DFT results

Formula, Symmetry, System, Functional, Result, expt.
Cs₂FeBrF₆, "I4/mmm, no. 139", "+2.4% uniaxial strain along [110], other dimensions held", LDA+U, highest spin moment of any atom 4.155 μ_B; strain-induced change in total energy 2.063 meV/atom; uniaxial stress (tension positive) 1.415 GPa, -
Ce2Se2BrCl, P-4m2, +2% uniaxial strain along [001], DFT (LDA), highest spin moment of any atom 0.898 μ_B, -
Mn₂Co₂Nb₂O₉, "P1, no. 1", -, PBE+U, highest spin moment of any atom 4.570 μ_B, -
C₄H₁₂Br₄FeAs, "F4̄3m, no. 216", +4.5% shear strain between [001] and [110], DFT (LDA), highest spin moment of any atom 3.547 μ_B, -
NpTeO₅, -, sheet, HISS, highest spin moment of any atom 0.799 μ_B, -
K₂NiPbO₄, "P2/m, no. 10", spins alternating (001) planes, GAM, highest spin moment of any atom 1.502 μ_B, -
TiRhCoGe, "R3m, no. 160", -0.8% biaxial strain in the (0001) plane, DFT-HSE06, highest spin moment of any atom 1.754 μ_B, -
CrN (chromium nitride), "I4/mmm, no. 139", -1% biaxial strain in the (110) plane, DFT-HSE06, highest spin moment of any atom 2.713 μ_B, "unstrained CrN (orthorhombic antiferromagnetic, Pnma): ordered moment = 2.36 μB (for Cr, neutron diffraction)"
KGdSSe, "R3m, no. 160", on the lattice of KLaSSe, LC-ωPBE, highest spin moment of any atom 6.827 μ_B, -
CoWF₆, "R3̄, no. 148", -, MGGAC, highest spin moment of any atom 2.775 μ_B, -
NaCoRhF₆, "P312, no. 149", on the lattice of AgCoRhF6, PBEsol+U, highest spin moment of any atom 2.725 μ_B, -
NaTiSe₂, "C2/c, no. 15", -, DFT-r2SCAN, highest spin moment of any atom 0.902 μ_B, -